Simulation summary

orthorhombic C14H8N2Se3 in Pca2_1, at p = 4 GPa
functional: PET-OMat-S+D3(BJ) (machine-learned potential)
volume per atom: 10.2 Å3/atom
expt.: C14H8N2Se3 (Pca21) at ambient pressure: volume 12.67 Å³/atom (296 K, diffraction)

orthorhombic ordered In0.25Al0.75As in Fmm2
functional: HSE06
volume per atom: 24.1 Å3/atom

trigonal scandium titanium nitride (Sc2TiN3) in P-3m1
functional: rSCAN
average DOS within approximately ±0.2 eV of the Fermi level: 0.226 states/eV per atom

rhombohedral nickel molybdenum fluoride (NiMoF6) in R-3, uniaxial strain ∥ [0001]: +2.4%, transverse dimensions constant
functional: evGW@r2SCAN
calculated lowest direct bandgap: 4.583 eV